## TiTaW2 (Cmm2)
r2SCAN results
volume: 16.6 Å³ per atom

## SnO2 (P3221)
PBE results
volume: 18.5 Å³ per atom
measured: SnO2 (P42/mnm): volume 11.92 Å³/atom (diffraction)

## ordered WS1.5Te0.5 (P3m1, No. 156)
vdW-DF-C09 results
volume: 19.1 Å³ per atom

## Sr3CrN3 (P63/m), at 10 GPa
PET-OMat-S (machine-learned potential) results
volume: 17.4 Å³ per atom

## AlTi (P-6m2, No. 187)
LDA results
volume: 15.7 Å³ per atom

## 8H-SiC (P6_3mc, No. 186), -4.5% uniaxial deformation along [0001]
PET-OMAD-S (machine-learned potential) results
volume: 10.0 Å³ per atom
measured: unstrained SiC (8-layer polytype, P63mc): volume 10.34 Å³/atom (diffraction)

## Sb2Te3 (Pnma, No. 62), +2% biaxial strain parallel to (100)
PET-OMat-S+D3(BJ) (machine-learned potential) results
volume: 32.4 Å³ per atom
measured: unstrained Sb2Te3 (R-3m): volume 31.24 Å³/atom (diffraction)

## W7Mo (P-4m2)
PET-MAD-S 1.6 (machine-learned potential) results
volume: 16.1 Å³ per atom

## TiSnPb2O6 (P4mm, No. 99)
PBEsol results
volume: 13.2 Å³ per atom

## cubic HfPbO3 (Pm-3m, No. 221), initial space group: Pm-3m
rSCAN results
volume: 13.9 Å³ per atom
measured: HfPbO3 (Pbam): volume 14.10 Å³/atom (100 K, diffraction)

## ordered GaAs0.25Sb0.75 (Amm2, No. 38), +0.5% uniaxial deformation along [010]
PBE results
volume: 28.5 Å³ per atom

## AuS (P6_3mc, No. 186)
PBE results
volume: 22.7 Å³ per atom

## IrWO4 (Cmmm, No. 65), -2.4% uniaxial deformation along [010]
PET-OMat-S (machine-learned potential) results
volume: 11.3 Å³ per atom

## Hf3Ti5N8 (Pmmm)
PBE results
volume: 10.5 Å³ per atom

## fluorite-type NbH2 (Fm-3m)
PBEsol results
volume: 7.7 Å³ per atom
measured: volume 7.92 Å³/atom (diffraction)

## Sn2PbCaO6 (P4/mmm, No. 123)
PBEsol results
volume: 13.3 Å³ per atom

## ordered Ta0.5Nb0.5N (Imm2, No. 44), +2% uniaxial deformation along [001]
PBE results
volume: 11.0 Å³ per atom

## HfBaN2 (R3m, No. 160), +1.2% biaxial strain parallel to (0001)
PBEsol results
volume: 19.7 Å³ per atom

## InCu (R-3m, No. 166)
r2SCAN results
volume: 17.8 Å³ per atom

## Be4CdS3Se2 (R3m, No. 160)
r2SCAN results
volume: 17.5 Å³ per atom

## Cr3BiF12 (Im-3m, No. 229)
PBE+U results
volume: 16.9 Å³ per atom

## ordered In0.5Ga0.5S (R3m, No. 160), -2% biaxial strain parallel to (0001)
MACE-MPA-0+D3(BJ) (machine-learned potential) results
volume: 23.4 Å³ per atom

## HfCl3 (P6_3/mcm, No. 193), pressurized to 1.5 GPa
LDA results
volume: 21.9 Å³ per atom

## theta-Al2O3, +1.5% uniaxial deformation along [010]
PBE results
volume: 9.7 Å³ per atom
measured: unstrained Al2O3 (C2/m): volume 9.37 Å³/atom (diffraction)

## CrCS (Pmn2_1, No. 31)
SCAN results
volume: 11.2 Å³ per atom

## Cd2AsCl (P3m1, No. 156), -1% biaxial strain parallel to (0001)
PET-OMat-S (machine-learned potential) results
volume: 30.9 Å³ per atom

## AlB2-type MgB2 (P6/mmm, No. 191), pressurized to 3 GPa
PW91 results
volume: 9.4 Å³ per atom
measured: MgB2 (P6/mmm) at ambient pressure: volume 9.68 Å³/atom (diffraction)

## KLaCr2O6 (P4/mmm)
PET-OMat-S (machine-learned potential) results
volume: 11.7 Å³ per atom

## In3Ga2Sb3As2 (Imm2)
PBE results
volume: 31.1 Å³ per atom

## GeAs2CS5 (P3m1, No. 156)
rev-vdW-DF2 results
volume: 18.2 Å³ per atom

## Al2Mo (Fm-3m, No. 225)
PBE results
volume: 18.8 Å³ per atom

## CrNiDy3Se7 (P6_3, No. 173)
PBE results
volume: 23.4 Å³ per atom